First-principles data

## Co (I4/mmm)
EAM (force field) results
remark: doubtful: it relaxed to a cell whose proportions differ from the given one's by over 8%
shear modulus (VRH average): 55.39 GPa
E_Hill: 152.3 GPa
VRH Poisson's ratio: 0.375
expt.: Co (P63/mmc): shear modulus = 78.5 GPa (298 K), Young's modulus = 211 GPa (in tension), Poisson's ratio = 0.32 (single crystal, Voigt-Reuss average of measured single-crystal constants)

## MgAg₂SnSe₄ (magnesium silver tin selenide) (C2/m)
DFT (PBEsol) results
mean atomic volume: 21.4 Å^3/atom

## MgNiTi₂O₆ (magnesium nickel titanium oxide) (R3), +2% (0001) biaxial strain
PBEsol+U results
computed bandgap energy: 3.29 eV

## Ni-Au-Sn compound NiAuSn₈ (C222), uniaxial strain ∥ [001]: +4.5%, transverse dimensions constant
vdW-DF2 results
density of states within about 0.2 eV of the Fermi energy: 0.442 states/eV per atom